Computed values

Within DFT-r2SCAN, GaNiY3S7 (space group #173) is found to have a mean atomic volume of 20.4 Å^3/atom. Within DFT-r2SCAN, Sc2Ba3S6 (space group #139) is found to have a mean atomic volume of 27.8 Å^3/atom. Within DFT-PBEsol, perovskite MoCaO3 is found to have a mean atomic volume of 11.6 Å^3/atom. In experiments on it, the volume is 11.84 Å³/atom (diffraction). B1 yttrium nitride was studied in DFT-r2SCAN, where its mean atomic volume equals 14.7 Å^3/atom. When it is measured, the volume is 14.65 Å³/atom (diffraction). Within DFT-r2SCAN, Al3Fe7 (space group #166) is found to have a mean atomic volume of 12.2 Å^3/atom. Within r²SCAN+rVV10, CuInSiTe4 (space group I-4) is found to have a mean atomic volume of 30.0 Å^3/atom. chlorofluoromethane (space group #4) was studied in rev-vdW-DF2, where its mean atomic volume equals 13.4 Å^3/atom. Experiment gives it a volume of 13.39 Å³/atom (30 K, diffraction). rubidium disulfide (space group #189) was studied in DFT-r2SCAN, where its mean atomic volume equals 34.9 Å^3/atom. As measured, Rb2S2 (R-3m) has a volume of 39.38 Å³/atom (diffraction). B19 CdMg was studied in DFT-r2SCAN, where its mean atomic volume equals 20.9 Å^3/atom. Experiment gives it a volume of 21.31 Å³/atom (diffraction). AgGdTe2 (space group #113) was studied in DFT-HSE06, where its mean atomic volume equals 30.6 Å^3/atom. Within DFT-r2SCAN, Nb2SbO6F (space group #74) is found to have a mean atomic volume of 14.1 Å^3/atom. GaCd2AgSe4 (space group #121) was studied in r²SCAN+rVV10, where its mean atomic volume equals 26.4 Å^3/atom. SnHgK2Te4 (space group #121) was studied in DFT-r2SCAN, where its mean atomic volume equals 35.2 Å^3/atom. Within DFT-r2SCAN, Th3PS2 (space group #71) is found to have a mean atomic volume of 24.1 Å^3/atom. Ni2SbTe (space group #187) was studied in DFT-r2SCAN, where its mean atomic volume equals 17.7 Å^3/atom. Within r²SCAN+rVV10, SiAs4Se8 (space group F-43m) is found to have a mean atomic volume of 25.0 Å^3/atom. Rh2CrSn (space group I4/mmm) was studied in OFR2, where its mean atomic volume equals 14.8 Å^3/atom. CdCuP (space group #216) was studied in DFT-r2SCAN, where its mean atomic volume equals 17.1 Å^3/atom. Within OFR2, Fe6GeSi (space group #123) is found to have a mean atomic volume of 10.9 Å^3/atom. Within DFT-r2SCAN, Cr3RbS5 (space group #12) is found to have a mean atomic volume of 19.6 Å^3/atom. CaNaAs3O9 (space group #2) was studied in r²SCAN+rVV10, where its mean atomic volume equals 13.7 Å^3/atom. Within DFT-r2SCAN, Sn3CuHf5 (space group #193) is found to have a mean atomic volume of 20.3 Å^3/atom. Cr3KS5 (space group #12) was studied in DFT-r2SCAN, where its mean atomic volume equals 19.2 Å^3/atom. Within r²SCAN+rVV10, Te3Se (space group C2/m) is found to have a mean atomic volume of 29.6 Å^3/atom. orthorhombic VYO3 was studied in r²SCANh, where its mean atomic volume equals 11.2 Å^3/atom. As measured, VYO3 (Pnma) has a volume of 11.14 Å³/atom (diffraction). potassium scandium diphosphate (space group #14) was studied in DFT-r2SCAN, where its mean atomic volume equals 14.2 Å^3/atom. When KScP2O7 (P21/c) is measured, the volume is 14.15 Å³/atom (293 K, diffraction). Within r²SCAN+U, βII-lithium iron silicate is found to have a mean atomic volume of 10.3 Å^3/atom. When Li2FeSiO4 (Pmn21) is measured, the volume is 10.44 Å³/atom (diffraction). sigma-phase tungsten (no spin) was studied in DFT-r2SCAN, where its mean atomic volume equals 16.2 Å^3/atom. In the lab, W (Im-3m) shows a volume of 15.85 Å³/atom (298 K, diffraction). ZrS3 (space group P21/m) was studied in r²SCAN+U+rVV10, where its mean atomic volume equals 20.9 Å^3/atom. CoY2Se (space group #63) was studied in DFT-r2SCAN, where its mean atomic volume equals 22.8 Å^3/atom. Within DFT-r2SCAN, PtNiMn2Sb2 (space group #160) is found to have a mean atomic volume of 18.5 Å^3/atom. Within DFT-r2SCAN, K3OCl (space group Pnma) is found to have a mean atomic volume of 26.7 Å^3/atom.